First-principles data

Crystal & Space group & Case & Theory & Remark & Result & measured \\
\hline
Ti4YLuLa2O10S4 & Amm2 & - & r²SCAN & - & static dielectric constant 54.3 & - \\
Bi2GeTeO8 & P-1 & - & MPB, on r2SCAN+rVV10 with the gap of HSE06 & - & shortest wavelength at which a waveguide's dispersion is anomalous 589 nm & - \\
TiLiO2 & P-4m2 & - & r2SCAN+DMFT at 600 K with no U on the anions & - & weight of the conductivity under 0.5 eV by DMFT, as a share of the bands' 83 %; daylight transmittance of a 10 nm film by DMFT 74 %; solar absorptance of a metal's flat surface by DMFT 74 %; absorption coefficient at 633 nm by DMFT 18.5 per μm; reflectance at 633 nm by DMFT 16 %; paramagnet's gap in DMFT's optics 0.0 eV & - \\
TaNaO3 & R3c & - & r²SCAN & - & density 7.07 g/cm³; cohesive energy 6.41 eV/atom & TaNaO3 (Pnma): density = 7.127 g/cm³ (single crystal) \\
LiGaAs4 & P21/c & gap: G0W0, wavelength: 589, thickness: 30 & r2SCAN+rVV10 with independent particles and G0W0's gap, at long wavelengths & - & long-wave refractive index by independent particles 3.01; long-wave birefringence by independent particles 0.092 & - \\
NaAu & Fm-3m & - & r²SCAN & - & density 7.06 g/cm³; energy above competing phases 216 meV/atom; cohesive energy 2.38 eV/atom & - \\
Zn5Te4S & Imm2 & - & HSE06 & - & computed least direct gap 2.00 eV & - \\
Nb3TiAg8Sr3O13 & C2 & wavelength: 633, thickness: 10 & r2SCAN+rVV10, for the best-conducting or the mean polarisation & above a zero of ε1 at 0.60 eV that is too damped to count & energy of the lowest plasmon for the best-conducting or the mean polarisation 2.21 eV & - \\
Ni7O8 & Fm-3m & gap: G0W0, wavelength: 589, thickness: 500 & r2SCAN with independent particles and G0W0's gap, at long wavelengths & - & long-wave refractive index by independent particles 2.61; long-wave birefringence by independent particles 0.002 & - \\
PtTe2 & P-3m1 & - & r2SCAN+D4 & - & formation energy -0.43 eV/atom & formation enthalpy = -81 kJ/mol (powder, 298.15 K, calorimetry) \\
Ga12ZnAs2Se13 & Cm & - & r2SCAN, static, by perturbation theory & - & powder's static d 33.79 pm/V; largest static d for like polarisations 57.07 pm/V & - \\
Pt2Mo-type Ni2Mo & Immm & - & OFR2 & - & volume 11.9 Å³/atom & - \\
NbTaAg2O6 & R3 & - & r²SCAN & - & volume 12.2 Å³/atom & - \\
YTaIr2Sb2 & Pmn21 & - & r²SCAN & - & magnetic moment 0.00 μB/atom & - \\
Zn3TiSi & P4/nmm & spin-orbit: if heavy & phonons alone in r2SCAN, at 300 K & - & phonon-limited resistivity at 300 K in r2SCAN, with any correction for spin-orbit coupling 25.75 μΩ cm; mean free path of electrons at 300 K in r2SCAN, with any correction for spin-orbit coupling 7.1 nm & - \\
Tl4Ge8S3 & R-3m & - & r2SCAN+rVV10 & - & formation energy -0.19 eV/atom & - \\
Al2CO & I-42d & (211) face & r2SCAN+rVV10 & - & surface energy 2.34 J/m2 & - \\
ZnTe & F-43m & carriers: holes & PBEsol, with HSE06's band energies & - & hole mobility from full matrix elements, along the best axis 170 cm²/(V s); weighted hole mobility, the mobility times the density-of-states mass to the power 3/2 100 cm²/(V s); momentum relaxation time of holes 45 fs; size of the Seebeck coefficient with 10¹⁸ holes per cm³, by that model 420 μV/K; acoustic phonons' share of the holes' resistance, to the nearest 5% 10 %; holes' density-of-states mass on HSE06's bands 0.71 mₑ & - \\
InBi & P4/mmm & (112) surface & r²SCAN & - & work function 4.07 eV & - \\
Sc3Zn6TlK2O12 & C2/m & - & r²SCAN & - & density 5.36 g/cm³; energy above competing phases 31 meV/atom; cohesive energy 4.69 eV/atom & - \\
PdBaTe2 & Cmcm & temperature: 300 & Boltzmann equation in PET-MAD, on a structure that the potential relaxed and DFT didn't & - & share of the lattice thermal conductivity that is tunnelling between modes at 300 K by the Boltzmann equation in a learned potential 11.00 %; share of the heat-carrying phonons' scattering that is by four-phonon collisions at 300 K by the Boltzmann equation in a learned potential 11.0 %; free path beyond which half of the heat is carried at 300 K by the Boltzmann equation in a learned potential 7.3 nm; lattice thermal conductivity along a at 300 K by the Boltzmann equation in a learned potential 0.59 W/(m K); lattice thermal conductivity along b at 300 K by the Boltzmann equation in a learned potential 0.74 W/(m K); lattice thermal conductivity along c at 300 K by the Boltzmann equation in a learned potential 0.80 W/(m K) & - \\
CaAg2Si2 & Pmma & (111) surface & r²SCAN & - & work function 3.96 eV & - \\
CsRb3Se2H2I2 & R3m & - & r2SCAN+rVV10 & - & magnetic moment 0.00 μB/atom & - \\
Al10As4S9 & R3 & - & r2SCAN+rVV10 & - & volume 22.3 Å³/atom & - \\
ZrAs & Fm-3m & spin-orbit: if heavy & r²SCAN & - & logarithmic mean energy of the phonons that couple 12.5 meV; London penetration depth without defects in r2SCAN, with any correction for spin-orbit coupling 45 nm; coherence length without defects in r2SCAN, with any correction for spin-orbit coupling 72 nm; spread of the superconducting gap over the Fermi surface in r2SCAN, with any correction for spin-orbit coupling 68 %; product of λ and the phonons' mean square energy in r2SCAN, with any correction for spin-orbit coupling 196 meV² & - \\
Mo2NaO4 & P-1 & spin polarisation off & HSE06 & - & computed least direct gap 0.87 eV; density 5.44 g/cm³ & - \\
La2Ga2As & R-3m & - & r2SCAN+rVV10 & - & density 6.31 g/cm³; energy above competing phases 15 meV/atom; cohesive energy 4.72 eV/atom; states at Fermi level 0.45 per eV per atom & - \\
ThCu2K2S4 & C2/m & - & r2SCAN+rVV10 & - & volume 22.6 Å³/atom & - \\
Sc4TiTaMo4C10 & R3m & - & r²SCAN & - & volume 11.0 Å³/atom & - \\
Pb3TlCa4 & P4/mmm & - & r2SCAN, from the optical spectrum & - & plasma energy of the free electrons 5.87 eV & - \\
Ti2AgLaO6 & R32 & - & r2SCANh & - & computed band gap 2.66 eV & - \\
CeBaAs2 & R-3m & - & HSE06 & - & computed band gap 0.94 eV & - \\